Computed values

SevenNet-l3i5 (machine-learned potential) gives LaPd2Ge2 (I4/mmm) (-1.5% uniaxial strain along [001]) a cell volume per atom of 19.8 A^3/atom. PBE+U predicts that AgPbCrF6 (P-31c) has a cell parameter a of 5.866 Å and a lattice constant c of 9.944 Å. PBEsol gives B2 NiAl (Pm-3m) (-0.8% uniaxial strain along [001]) a cell volume per atom of 11.8 A^3/atom. In experiments on unstrained NiAl (Pm-3m), the volume is 11.96 Å³/atom (diffraction). PET-MAD-S 1.6 (machine-learned potential) predicts that Sc2InN3 (P-3m1) (biaxially strained by +2.4% in the (0001) plane) has a strain energy E_s of 18.16 meV atom⁻¹ and a mean in-plane stress σ_∥ (positive = tensile) of 9.942 GPa.